Calculated properties

Zr2FeNiSb2 in No. 160 was studied in DFT-r2SCAN, where its formation energy equals -0.7 eV atom⁻¹.

Within DFT-HSE06, AgMn4O8 in Cm is found to have a formation energy of -1.5 eV atom⁻¹.

Within r2SCAN+D4, Hf2SiAsTe2 in No. 115 is found to have a formation energy of -0.8 eV atom⁻¹.

Pb3TiO5 in No. 4 was studied in r2SCAN+rVV10, where its formation energy equals -2.0 eV atom⁻¹.

SrMg3Ag2 in No. 191 was studied in r2SCAN+rVV10, where its formation energy equals -0.2 eV atom⁻¹.

Within r2SCAN+rVV10, tetragonal ZrOS is found to have a formation energy of -2.8 eV atom⁻¹.

lautite (CuAsS) was studied in DFT-r2SCAN, where its formation energy equals -0.2 eV atom⁻¹. When it is measured, the formation enthalpy is -64.3 kJ/mol (at 298 K, by electromotive force measurements).

Within DFT-r2SCAN, CaMgPt2P2 in No. 26 is found to have a formation energy of -1.1 eV atom⁻¹.